{"formula": "RbBrCl2", "sg": "R-3m", "case": "+1% biaxial strain in the (0001) plane", "xc": "rSCAN", "hole conductivity effective mass (directional harmonic mean) [m0]": 2.334}
{"formula": "NaBaTeF", "sg": "P4/nmm", "xc": "DFT (r2SCAN)", "remark": "doubtful", "hole conductivity effective mass (directional harmonic mean) [m0]": 0.813}
{"formula": "Sn2Si5C", "sg": "I-4", "case": "+2.4% biaxial strain in the (001) plane", "xc": "DFT-PBEsol", "atomic volume [Å³/atom]": 20}
{"formula": "TiNbZn4", "sg": "F-43m", "xc": "TPSS", "remark": "doubtful: it includes the strain energy of another functional's geometry", "enthalpy of formation [eV atom⁻¹]": -0.2}
{"formula": "HfZrNi2Si4", "sg": "P4mm", "case": "at 4 GPa", "xc": "DFT-PBEsol", "density of states N(E) averaged over approximately E_F ± 0.2 eV [states/eV per atom]": 0.601}
{"formula": "KSrHgSb", "sg": "P-43m", "xc": "DFT (r2SCAN)", "compression modulus [GPa]": 24}
{"formula": "MgZnW2O8", "sg": "P2", "xc": "CHGNet 0.3.0 (machine-learned potential)", "lowest ω_opt(Γ) (< 0 if imaginary) [cm-1]": 74.18}
{"formula": "CeBiTe", "sg": "P4/nmm", "xc": "PET-OMat-S (machine-learned potential)", "G_Hill [GPa]": 28.28, "aggregate Young's modulus Y (VRH) [GPa]": 71.76, "elastic constant C11 [GPa]": 90.88, "elastic constant C12 [GPa]": 54.04, "elastic constant C13 [GPa]": 26.77, "elastic constant C33 [GPa]": 77.26}
{"formula": "NaAgTa2N4", "sg": "C2", "case": "I-4 ordered phase", "xc": "DFT (r2SCAN)", "atomic volume [Å³/atom]": 15}
{"formula": "C7H7NO2S4", "sg": "P21/c", "xc": "HSE06+D3", "atomic volume [Å³/atom]": 12, "experiment": "volume = 11.97 Å³/atom (100 K, diffraction)"}
{"formula": "Ni2IrPtCu2Al2", "sg": "P-4m2", "xc": "DFT-PBEsol", "density of states N(E) averaged over approximately E_F ± 0.2 eV [states/eV per atom]": 0.582}
{"formula": "TiRu7", "sg": "Fm-3m", "case": "at the lattice parameters of TiCo7", "xc": "r2SCAN-L", "density of states N(E) averaged over approximately E_F ± 0.2 eV [states/eV per atom]": 0.812}
{"formula": "ordered Sr0.75Ca0.25O3", "sg": "C2", "case": "[010], [001] shear strain component = +1.8%", "xc": "SevenNet-l3i5 (machine-learned potential)", "remark": "doubtful: it relaxed to a cell whose proportions differ from the given one's by over 8%", "elastic strain energy [meV/atom]": 0.326, "shear stress component [GPa]": 0.398}
{"formula": "In3S4", "sg": "P-43m", "xc": "PET-OMat-S (machine-learned potential)", "enthalpy of formation [eV atom⁻¹]": -0.5}
{"formula": "Cd4ZnSe5", "sg": "I-4", "case": "-3.6% biaxial strain in the (001) plane", "xc": "DFT-PBEsol", "m_e* [m0]": 0.06}
{"formula": "SrPt4O8", "sg": "R-3m", "xc": "DFT-PBEsol", "atomic volume [Å³/atom]": 15}